formula & symmetry & system & theory & remark & result & experiment \\
\hline
As1 Cl2 Fe4 P1 & P4mm & - & PBE+D3(BJ) & - & magnetic moment 1.11 μB per atom & - \\
S6 Sn1 Ta3 & P6$_{3}$/mcm & -2% biaxial strain in the (11-20) plane & SevenNet-0 (machine-learned potential) & - & energy relative to the unstrained cell 5.421 meV/atom; mean in-plane stress, positive in tension -2.042 GPa & - \\
cubic perovskite YAlO3 & Pm-3m & - & PBE & - & electron effective mass 0.46 electron masses & - \\
B1 O3 P1 Sr3 & P6$_{3}$/mmc & on the lattice of Ba3BPO3 & SevenNet-0 (machine-learned potential) & - & elastic constant C44 12.86 GPa; Poisson's ratio (Hill average) 0.284; longitudinal speed of sound in a polycrystal 3.982 km/s; transverse speed of sound in a polycrystal 2.188 km/s; elastic Debye temperature 255.1 K & - \\
alpha-manganese sulfide & Fm-3m & - & r2SCAN & not the ground state & density of states within about 0.2 eV of the Fermi level 0.106 states/eV per atom; spin polarisation near the Fermi level 26.50 %; largest spin moment on one atom 4.457 μB & ordered moment 5 μB (α, for Mn, 4.2 K) \\
HfN (hafnium nitride) & P6$_{3}$/mmc & +3.6% uniaxial strain along [0001] & revPBE & doubtful & mean Fermi velocity 4.952 10⁵ m/s & - \\
Mo1 S8 W3 & P-6m2 & - & PBE+D3(BJ) & - & static dielectric constant 12.0 & - \\
Fe1 Ni2 Sn7 & Fmm2 & - & PBE & - & formation energy -0.02 eV per atom & - \\
AgCdNiF6 & P-31c & - & PBE+U & - & lattice constant a 5.529 Å; lattice constant c 9.566 Å & - \\
Al2 In1 N3 & Cm & - & PET-MAD-S 1.6 (machine-learned potential) & - & volume 12.0 Å³ per atom & - \\
Al2 Ba1 Te4 & I422 & - & revPBE & - & formation energy -0.91 eV per atom & - \\
Au7 Rb4 Sn2 & R-3m & - & r2SCAN & - & volume 30.5 Å³ per atom & volume 29.88 Å³/atom (diffraction) \\
MnSnO3 & R3c & -2% biaxial strain in the (0001) plane & PBEsol & - & energy relative to the unstrained cell 8.909 meV/atom; mean in-plane stress, positive in tension -6.088 GPa & - \\
Cl1 Sb1 Sr2 & P4/mmm & - & SevenNet-l3i5 (machine-learned potential) & - & shear modulus (Hill average) 10.81 GPa; Young's modulus (Hill average) 28.49 GPa; elastic constant C11 68.01 GPa; elastic constant C12 21.68 GPa; elastic constant C13 8.99 GPa; elastic constant C33 35.40 GPa & - \\
N7 Ti6 Zr1 & C2/m & -0.8% biaxial strain in the (001) plane & optB88-vdW & - & density of states within about 0.4 eV of the Fermi level 0.413 states/eV per atom & - \\
C1 Ge3 Si2 Ta2 & Cmm2 & at 8 GPa & r2SCAN & - & density of states within about 0.4 eV of the Fermi level 0.370 states/eV per atom & - \\